Computed values

| formula | space group | system | method | remark | result | measured |
|---|---|---|---|---|---|---|
| tetragonal SrPbTi2O6 | #123 | biaxial ε∥ = -3%, (001) plane | PBEsol | - | atomic volume 12 Å^3/atom | - |
| tetragonal ordered MgS0.5Te0.5 | #123 | pressurized to 2 GPa | PBEsol | doubtful | directional harmonic mean hole mass ⟨1/mh*⟩⁻¹ 0.353 mₑ | - |
| trigonal ReSSe | #164 | biaxial ε∥ = +3%, (0001) plane | PBE | - | computed E_gap 0.0 eV | unstrained ReSSe (alloy, P-1): optical gap = 1.39 eV (exciton peak in optical absorption) |
| GaAlO3 | R-3 | - | PBE | - | lattice constant a 4.934 Å; c 13.41 Å; ρ 5.099 g/cc; mean nearest-neighbour distance 1.901 Å; minimum first-shell distance around Ga 1.935 Å; longest Ga bond length in the first coordination shell 2.130 Å | - |
| trigonal PbSiGe2 | #156 | - | PBE | - | E_form 0.2 eV atom⁻¹ | - |
| B27 titanium monosilicide | - | -1% axial strain in the [010] direction | PBEsol | without LO-TO splitting | highest phonon wavenumber at q = 0 (without LO–TO splitting) 471 cm^-1 | - |
| orthorhombic HfVO4 | #26 | +0.5% axial strain in the [001] direction | LDA | doubtful | spin polarization near the Fermi level 47.06 % | - |
| tetragonal Ca2ZnP2 | #139 | - | PBEsol | - | E_form -0.8 eV atom⁻¹ | - |
| cubic tungsten triselenide | #221 | - | PBE | - | ρ 5.787 g/cc; mean nearest-neighbour distance 2.471 Å; lattice constant a 4.942 Å; mean Se-site bond distance (CN = 2) 2.471 Å | - |
| cubic MoCoNi2 | #216 | - | PBE | - | ρ 9.446 g/cc; mean nearest-neighbour distance 2.496 Å; lattice constant a 5.764 Å; mean Mo-site bond distance (CN = 8) 2.496 Å | - |
| rhombohedral FePC | #166 | - | rev-vdW-DF2 | - | atomic volume 12 Å^3/atom | - |
| hexagonal MoCrS4 | #187 | biaxial ε∥ = -1.2%, (0001) plane | PBE+D3(BJ) | - | frequency of the lowest Γ-point optical mode (negative values denote imaginary frequencies) 38.88 cm^-1 | - |